DFT results

r2SCAN+D3(BJ)-ATM gives ZnBi2ZrO6 (R3) a volume per atom of 13.6 Å^3/atom. r²SCAN predicts that Sn$_{4}$PtPd$_{2}$ (#12) has a volume per atom of 20.7 Å^3/atom. rigid-ion Morse (force field) gives SnNi$_{2}$O$_{4}$ (#227) (remark: not the ground state) a volume per atom of 11.3 Å^3/atom. GGA-PBEsol predicts that InGa4As4P (Imm2) has a volume per atom of 23.1 Å^3/atom. BEEF-vdW gives ZrNbAlC (P-3m1) a volume per atom of 16.0 Å^3/atom. HISS gives Cu$_{2}$Sc$_{2}$Ba$_{3}$O$_{5}$Te$_{2}$ (#139) a volume per atom of 18.6 Å^3/atom. HSE gives Zn$_{3}$AuPd$_{2}$ (#123) (under an applied pressure of 5 GPa) a volume per atom of 14.3 Å^3/atom. PET-OMat-S (machine-learned potential) predicts that TaHfCSb (#187) has a volume per atom of 16.7 Å^3/atom. HSE predicts that Fe$_{2}$LaC$_{2}$ (#69) has a volume per atom of 12.2 Å^3/atom. HSE predicts that FeRbO$_{3}$ (#166) has a volume per atom of 13.9 Å^3/atom. PBEsol+D3(BJ) gives Cd$_{3}$Ca (#221) a volume per atom of 22.1 Å^3/atom. HSE predicts that In$_{6}$Ir (#123) (biaxially strained by -3% in the (110) plane) has a volume per atom of 23.3 Å^3/atom. SevenNet-0 (machine-learned potential) gives CoMo$_{3}$ (#223) a volume per atom of 14.8 Å^3/atom. r2SCAN+D3(BJ) gives NbHf$_{2}$Se$_{6}$ (#148) a volume per atom of 23.9 Å^3/atom. r²SCAN predicts that NbHfN$_{2}$ (#187) (superlattice, 1/1 stacking) has a volume per atom of 11.1 Å^3/atom. CHGNet 0.3.0 (machine-learned potential) predicts that MnCr$_{2}$ (#63) (biaxially strained by +1.6% in the (010) plane) has a volume per atom of 11.5 Å^3/atom. GGA-PBEsol predicts that AlZnSbTe (#160) (-1% [1$\bar{1}$00] uniaxial strain) has a volume per atom of 28.4 Å^3/atom. TM gives Ba2ZrNbO6 (Fm-3m) (at 2 GPa) a volume per atom of 14.1 Å^3/atom. HSE06+D3(BJ) gives Pt$_{4}$HfSe$_{9}$Te (#156) a volume per atom of 20.4 Å^3/atom. GGA-PBEsol predicts that HfTiO4 (C2/m) has a volume per atom of 12.7 Å^3/atom. r2SCAN+SOC predicts that InGa3P3Sb (R3m) has a volume per atom of 23.7 Å^3/atom. SG4 gives ordered In$_{0.25}$Ga$_{0.75}$As$_{0.5}$Sb$_{0.25}$P$_{0.25}$ (#6) a volume per atom of 24.7 Å^3/atom. GGA-PBEsol predicts that AgYBaSe$_{3}$ (#63) has a volume per atom of 25.9 Å^3/atom. Experimentally, it has a volume of 26.36 Å³/atom (diffraction). rigid-ion Morse (force field) gives ZnSc$_{2}$GeO$_{6}$ (#146) a volume per atom of 10.8 Å^3/atom.